Calculated properties

Compound & Symmetry & System & Theory & Remark & Result & observed \\
\hline
Sn₄Se₅S₃ & #8 & +1% strain along [100], no Poisson relaxation & GGA-PBE & - & mean distance to the nearest neighbour 2.673 Å; shortest distance from Sn to its first shell of neighbours 2.618 Å; longest distance from Sn to its first shell of neighbours 2.752 Å & - \\
Ni2GaBi & Pmc21 & - & GGA-PBE & - & density of states within about 0.2 eV of the Fermi level 0.342 states/eV per atom & - \\
Sb & Pm-3m & started as P21/m & WC & doubtful & density of states within about 0.4 eV of the Fermi level 0.560 states/eV per atom & - \\
PtTe & #166 & biaxial ε∥ = +1.5%, (0001) plane & r²SCAN & - & calculated band gap 0.00 eV & unstrained PtTe (R-3m): band gap 0 eV (a metal, no gap) \\
Nb₂HfCN₂ & #156 & - & AM05 & doubtful: it includes the strain energy of another functional's geometry & energy of formation -1.27 eV per atom & - \\
Sc3YIn2Ga3P9 & P31m & - & vdW-DF & doubtful: it includes the strain energy of another functional's geometry & energy of formation -0.54 eV per atom & - \\
Cd2Zn2S3Se & P3m1 & - & GGA-PBEsol & - & energy of formation -0.66 eV per atom & - \\
CrTiCa₂O₆ & #139 & - & PBE+U & - & lattice constant a 5.407 Å; lattice constant c 7.778 Å & - \\
B2NP & P-6m2 & at 4.5 GPa & r2SCAN+rVV10 & - & volume 11.8 Å³ per atom & - \\
Al₄Se₃S & #156 & - & HSE & - & calculated smallest direct gap 3.175 eV & - \\
NbTaO₅ & #12 & ordered C2/m structure with 0% unlike-atom pairs & r²SCAN & - & volume 17.4 Å³ per atom & - \\
zinc blende cadmium telluride & #216 & biaxial ε∥ = -1.2%, (001) plane & WC & - & energy relative to the unstrained cell 1.313 meV/atom; mean in-plane stress, positive in tension -0.510 GPa & - \\